Computed values

| Crystal | Symmetry | System | observed | Theory | Remark | Volume [Å³ per atom] |
|---|---|---|---|---|---|---|
| TaN | P-62m | - | volume 11.34 Å³/atom (diffraction) | r2SCAN+SOC | - | 11 |
| Pb2HfTiO6 | P4mm | - | - | MACE-MPA-0 (machine-learned potential) | - | 14 |
| HgZn₃S₄ | Cm | - | - | Stillinger-Weber (force field) | - | 21 |
| cubic HgTe | F4̄3m | uniaxially strained by +1.6% along [110] | unstrained HgTe (F-43m): volume 34.01 Å³/atom (diffraction) | PBE | - | 37 |
| Ge₇Si | Cm | - | - | PBEsol | - | 22 |
| beta-TaNO | P2₁/c | - | volume 10.66 Å³/atom (diffraction) | LDA | - | 10 |
| InGaAl2As2Sb2 | Pm | -1.2% biaxial strain in the (001) plane | - | r²SCAN | - | 27 |
| TeI₂ | P4₂/mnm | - | - | LDA | - | 44 |
| NaAgSc₂Te₂Se₂ | P4/mmm | - | - | PBE+rVV10L | - | 24 |
| Co₆Cu | R3̄m | -1% (0001) biaxial strain | - | PBEsol | - | 10 |
| BaPbZr₂O₆ | Cmmm | - | - | LDA | - | 14 |
| MnP-type FeP | Pnma | - | volume 11.80 Å³/atom (diffraction) | SevenNet-0 (machine-learned potential) | doubtful: it relaxed to a cell whose proportions differ from the given one's by over 8% | 11 |
| ZnSnN₂ | R3m | - | - | MACE-MPA-0+D3(BJ) (machine-learned potential) | - | 14 |
| NbTaGe2 | Pmm2 | - | - | PBEsol | - | 17 |
| B2 AlPd | - | - | - | PBE | - | 15 |
| HfZrN₂ | P6̄m2 | uniaxially strained by -2.25% along [11̄00] | - | PBEsol | - | 11 |
| Ga₇AlAs₆Sb₂ | Pm | - | - | PBEsol | - | 24 |
| Mg₅Ge₃H | I4/mcm | - | - | PBE+D3(BJ) | - | 18 |
| SnSi3 | Fmm2 | -1.5% biaxial strain in the (010) plane | - | SevenNet-l3i5 (machine-learned potential) | - | 25 |
| InGaSSe | R3m | +0.8% biaxial strain in the (0001) plane | - | PBE+D3 | - | 26 |
| LiRuN | P6₃mc | +0.8% (0001) biaxial strain | - | SevenNet-0 (machine-learned potential) | - | 13 |
| AuCuSnBi | P3m1 | - | - | PBE | - | 23 |
| CaNiSi2O6 | C2/c | - | volume 10.88 Å³/atom (diffraction) | PET-OMat-S (machine-learned potential) | - | 11 |
| FePSe₃ | C2/m | - | FePSe3 (R3): volume 22.43 Å³/atom (diffraction) | rev-vdW-DF2 | - | 20 |
| Cs₂Pb₂BrCl₅ | I4/mmm | - | - | SevenNet-0 (machine-learned potential) | - | 39 |
| HfZrSn₂S₈ | Pm | -1% (001) biaxial strain | - | PBE+D3(BJ) | - | 22 |
| VCoSi | F4̄3m | uniaxially strained by +2% along [001] | unstrained VCoSi (Pnma): volume 12.23 Å³/atom (293 K, diffraction) | AM05 | - | 13 |
| SnTiO₂ | P6̄ | - | - | PBEsol | - | 14 |
| Ga₃PSb₂ | I4̄m2 | - | - | LDA | - | 25 |
| MgZnSe₂ | R3m | - | - | PBE | - | 26 |
| ZrSi3O8 | R3m | at 1 GPa | - | PET-OMAD-S+D3(BJ) (machine-learned potential) | - | 20 |
| Zr₂VRu₃Si₃ | Amm2 | uniaxially strained by -3% along [100] | - | PET-OMat-S (machine-learned potential) | - | 15 |